Within r2SCAN+D3, Tb3Fe5O12 [#230] (remark: 4f moments left out) is found to have a Fe spin magnetic moment m_s of 3.83 μ_B.
Within AM05, LiFePO4 [Pnma] is found to have a Fe spin magnetic moment m_s of 3.32 μ_B. As measured, LiFePO4 (Pnma) has an ordered moment of 3.93 μB (olivine, single crystal, for Fe, 10 K, single-crystal neutron diffraction).
γ′-Fe4N was studied in r2SCAN+D3, where its Fe spin magnetic moment m_s equals 3.11 μ_B. Experiment gives it an ordered moment of 3 μB (perovskite type, for Fe, Fe(e) site).
chalcopyrite AgFeSe2 was studied in r2SCAN-L, where its Fe spin magnetic moment m_s equals 3.27 μ_B.